According to DFT-r2SCAN, BiCuAg (space group No. 139) (-1.2% uniaxial strain parallel to [100]) has a mean atomic volume of 20.1 A^3/atom.

According to DFT-PBEsol, CoSe2 (space group C2/m) has a mean atomic volume of 16.5 A^3/atom. When CoSe2 (Pa-3) is measured, the volume is 16.76 Å³/atom (diffraction).

At the PET-OMat-S (machine-learned potential) level, Ni3CrV4 (space group No. 123) shows a mean atomic volume of 12.2 A^3/atom.

According to GAM, Mg2PAs3 (space group No. 36) has a mean atomic volume of 25.3 A^3/atom.

According to r²SCAN+D3(BJ), C7H3IN4 (space group P21) (at 1.5 GPa) has a mean atomic volume of 12.0 A^3/atom. As measured, C7H3IN4 (P21) at ambient pressure has a volume of 13.22 Å³/atom (100 K, diffraction).

At the DFT-PBEsol level, Ga2MgSSe3 (space group No. 1) (+1% uniaxial strain parallel to [001]) shows a mean atomic volume of 24.4 A^3/atom.

At the DFT-PBEsol level, cadmium aluminum oxide (CdAl2O4) (space group No. 11) ((001) plane strained biaxially by -1%) shows a mean atomic volume of 10.1 A^3/atom.

According to MS2, CaPb2S3 (space group I4/mmm) has a mean atomic volume of 25.1 A^3/atom.